DFT results

1T-NiTe2 in P-3m1 / vdW-DF-cx / volume: 22.1 Å³ per atom [experiment: volume 22.94 Å³/atom (diffraction)]
VNi15Al4 in #83 / r²SCAN / elastic shear modulus: 105 GPa / elastic modulus (E): 270 GPa
Ti5Al2Sn in #69 / r²SCAN / compression modulus: 113 GPa
Al8Sb7N in #216 / r²SCAN / elastic shear modulus: 27 GPa / elastic modulus (E): 70 GPa